DFT results

According to r²SCAN+D3(BJ), TeSe2 (space group C2) (-2.25% biaxial strain in the (010) plane) has a volume of 28.4 Å³ per atom. According to PBEsol, Ba4Sb2O (space group I4mm) has a volume of 35.1 Å³ per atom. In experiments on Ba4Sb2O (I4/mmm), the volume is 33.55 Å³/atom (diffraction). At the GFN1-xTB (tight binding) level, SiC (space group I212121) shows a volume of 11.6 Å³ per atom. As measured, SiC (27-layer polytype, R3m) has a volume of 10.34 Å³/atom (diffraction). At the PET-MAD-S 1.6 (machine-learned potential) level, RhAuCu4 (space group F-43m) shows a volume of 12.8 Å³ per atom.